First-principles data

formula	space group	system	theory	result	experiment
KLiS₂O₇	P1, #1	-	HSE06	calculated least direct gap 7.67 eV	-
MnAs₂O₇	P1̄, #2	-	r2SCAN+U	volume 13.2 Å³ per atom	-
tellurium	P6/mmm, #191	-	PBE	volume 31.1 Å³ per atom	Te (P3121): volume 34.00 Å³/atom (diffraction)
RaThBr6	P42/mcm	-	r2SCAN+rVV10	volume 39.2 Å³ per atom	-
MgFeO₂	P1̄, #2	-	r2SCAN+U	energy of formation -2.23 eV per atom	-
Pb₂YSbO₆	C2/c, #15	-	HSE06	energy of formation -1.87 eV per atom	-
Sr₂CoReO₆	P2₁/c, #14	-	r2SCAN	density 7.05 g/cm³; energy above competing phases -17 meV/atom; cohesive energy 5.63 eV/atom	-
FeWO₄Cl	P4/nmm, #129	-	r2SCAN	net moment 0.00 μB per atom	-
MoFeCo₄Ga₂	R3̄m, #166	-	r2SCAN	volume 12.0 Å³ per atom	-
CsTl₂Br₃	P3̄m1, #164	-	r2SCAN+rVV10	net moment 0.00 μB per atom	-
Na2UF8	I4/mmm	-	r2SCAN+U	energy of formation -3.29 eV per atom	-
ordered AuTe₀.₅S₀.₅	Pmn2₁, #31	scheme: MBD-FI, parts: layers	PBE+MBD-FI	volume in PBE+MBD-FI 25.57 Å³ per atom; exfoliation energy in PBE+MBD-FI 22.4 meV/Å²	-